double perovskite Sr₂AlTaO₆ by r²SCAN+D3(BJ)-ATM → volume 11.7 A^3/atom
orthorhombic AgGaSeTe in I2₁2₁2₁ by DFT-PBEsol → volume 27.0 A^3/atom
tetragonal VRu₂Zn in P4/mmm, -1% [110] uniaxial strain by MS-B86bl → volume 13.3 A^3/atom
trigonal HgZn₂Te₃ in P3m1 by DFT-PBEsol → volume 30.0 A^3/atom
rhombohedral ordered InAs₀.₈Sb₀.₂ in R3m, under 0.5 GPa pressure by vdW-DF-C09 → volume 29.8 A^3/atom
tetragonal Sr₄CoAu in P4/mmm by hybrid DFT (HSE06) (remark: doubtful) → volume 39.9 A^3/atom
hexagonal BCl₃ in P6₃/m, under 2 GPa pressure by PET-OMat-S+D3(BJ) (machine-learned potential) → volume 22.1 A^3/atom [measured: BCl3 (P63/m) at ambient pressure: volume = 26.21 Å³/atom (diffraction)]
trigonal TiSn₃S₄Se₄ in P3m1 by HSE06+D3(BJ) → volume 22.5 A^3/atom
tetragonal ordered Ga₀.₂Al₀.₈P in I4̄m2 by GFN1-xTB (tight binding) → volume 21.6 A^3/atom
orthorhombic ordered Ba₀.₅Ca₀.₅PdAl₂ in Amm2 by PET-OMAD-S (machine-learned potential) → volume 21.9 A^3/atom
orthorhombic Y₄SeS₃Cl₄ in Fmm2 by rVV10 → volume 27.2 A^3/atom
orthorhombic Ta₄CuPtAl₄ in Amm2 by DFT-PBEsol → volume 15.6 A^3/atom